Calculated properties

Crystal & Symmetry & System & measured & Method & Remark & Result \\
\hline
orthorhombic Ba$_{2}$O$_{5}$W & Pnma & substitutional Fe on the W site, 1 in 4 & undoped Ba2O5W (Pnma): band gap = 3.9 eV (powder, UV-vis diffuse reflectance) & DSH & doubtful & theoretical widest gap near the Fermi level 2.907 eV \\
monoclinic Br$_{3}$Hg$_{2}$Te & P2$_{1}$/c & neutral vacancy on the Hg sublattice (4-fold site), 24-atom cell & undoped Br3Hg2Te (P21/c): band gap = 2.03 eV (optical absorption edge) & PBE0 & - & theoretical widest gap near the Fermi level 2.777 eV; theoretical gap between filled and empty levels 2.777 eV \\
rhombohedral HgS$_{4}$Zn$_{3}$ & R3m & neutral Zn antisite on the Hg site (site 1 of 2), 48-atom cell & - & DFT-HSE06 & - & theoretical widest gap near the Fermi level 1.669 eV; theoretical gap between filled and empty levels 1.669 eV \\
monoclinic Ge$_{8}$S$_{3}$Se$_{4}$Te & Cm & neutral vacancy on the Ge sublattice (site 2 of 8), 48-atom cell & - & rev-vdW-DF2 & - & theoretical widest gap near the Fermi level 0.315 eV; theoretical gap between filled and empty levels 0.000 eV \\
triclinic As$_{3}$GaIn$_{4}$P$_{2}$ & P1 & - & - & RS-DDH & - & theoretical widest gap near the Fermi level 0.571 eV; theoretical gap between filled and empty levels 0.571 eV \\
TlIn4I5 & C2/m & - & - & DD-r2SCANH & - & theoretical widest gap near the Fermi level 2.228 eV; theoretical gap between filled and empty levels 2.228 eV \\
Pb4Sn3S5Se2 & Cm & - & - & DFT-HSE06 & - & theoretical widest gap near the Fermi level 0.269 eV; theoretical gap between filled and empty levels 0.269 eV \\
tetragonal barium zirconate & I4/mcm & substitutional Re on the Zr site, 1 in 6 & undoped BaZrO3 (perovskite, Pm-3m): band gap = 5.0 eV (powder, optical spectroscopy) & DFT-HSE06 & doubtful & theoretical widest gap near the Fermi level 1.666 eV \\
monoclinic AlGa$_{2}$GeIn$_{3}$Sb$_{5}$ & C2 & close pair & - & DFT-r2SCAN & - & theoretical widest gap near the Fermi level 0.295 eV; theoretical gap between filled and empty levels 0.000 eV \\
Pb6SSeTe4 & P1, #1 & neutral interstitial S, 36-atom cell & - & HLE17 & - & theoretical widest gap near the Fermi level 1.112 eV; theoretical gap between filled and empty levels 1.112 eV \\
Ti3Pt2NiSi3 & P3m1 & - & - & mBJ & - & theoretical widest gap near the Fermi level 0.966 eV; theoretical gap between filled and empty levels 0.966 eV \\
orthorhombic GeHf$_{2}$O$_{8}$Si & Cmm2 & substitutional Nb on the Hf site (site 1 of 2), 1 in 8 & - & HSEsol & - & theoretical widest gap near the Fermi level 2.212 eV; theoretical gap between filled and empty levels 2.068 eV; net spin moment of the cell 1 μB; largest spin moment on one atom 0.428 μB \\
ZnAu2F8 & P21/c & Ga substituting for Zn, 1 in 4 & - & PBE0 & - & theoretical widest gap near the Fermi level 3.389 eV; net spin moment of the cell 1 μB; largest spin moment on one atom 0.165 μB \\
rutile germania & P4$_{2}$/mnm & substitutional H on the O site, 1 in 16 & undoped GeO2 (rutile, P42/mnm): band gap = 4.68 eV (10 K, optical absorption) & r2SCAN+rVV10 & - & theoretical widest gap near the Fermi level 2.934 eV; theoretical gap between filled and empty levels 0.000 eV \\
orthorhombic Mg$_{2}$O$_{7}$SrTi$_{2}$ & Imm2 & neutral vacancy on the Ti sublattice, 24-atom cell & - & DD-r2SCANH & - & theoretical widest gap near the Fermi level 1.375 eV; theoretical gap between filled and empty levels 0.000 eV; net spin moment of the cell 4 μB; largest spin moment on one atom 0.817 μB \\
tetragonal BrCs$_{2}$N$_{3}$ & P4/mbm & - & - & GW (G₀W₀@r2SCAN) & - & theoretical widest gap near the Fermi level 6.283 eV; theoretical gap between filled and empty levels 6.283 eV \\
orthorhombic yttrium orthoaluminate & Pnma & substitutional As on the Al site, 1 in 8 & - & DFT-HSE06 & - & theoretical widest gap near the Fermi level 4.855 eV; theoretical gap between filled and empty levels 4.855 eV \\
RbBaRhF6 & F-43m & Cs substituting for Rb, 1 in 4 & - & DFT-PBEsol & - & theoretical widest gap near the Fermi level 2.137 eV; theoretical gap between filled and empty levels 2.137 eV \\
hexagonal Bi$_{2}$O$_{9}$Si$_{3}$ & P6$_{3}$/m & substitutional In on the Si site, 1 in 6 & - & vdW-DF2 & - & theoretical widest gap near the Fermi level 3.684 eV; theoretical gap between filled and empty levels 0.000 eV \\
Li2TiO3 & C2/c & neutral Li-on-Ti antisite, 36-atom cell & - & AM05 & - & theoretical widest gap near the Fermi level 2.361 eV; theoretical gap between filled and empty levels 0.000 eV \\
orthorhombic Mg$_{3}$MoN$_{3}$ & Cmcm & substitutional Ge on the N site (site 2 of 2), 1 in 12 & - & DFT-HSE06 & doubtful: the cells may differ in a second way, such as a distortion that only some of them made, so their differences needn't come from the stated change & theoretical widest gap near the Fermi level 0.584 eV \\
monoclinic BiCsO$_{2}$ & C2/c & substitutional Sb on the Bi site, 1 in 8 & - & DFT-HSE06 & - & theoretical widest gap near the Fermi level 3.275 eV; theoretical gap between filled and empty levels 3.275 eV \\
monoclinic Ba$_{2}$Se$_{5}$Si & Cm & neutral vacancy on the Se sublattice (site 3 of 4), 32-atom cell & - & DFT-HSE06 & - & theoretical widest gap near the Fermi level 2.040 eV; theoretical gap between filled and empty levels 2.040 eV \\
monoclinic In$_{3}$Sc$_{2}$Se$_{6}$Y & C2/m & - & - & DFT-HSE06 & - & theoretical widest gap near the Fermi level 0.803 eV; theoretical gap between filled and empty levels 0.803 eV \\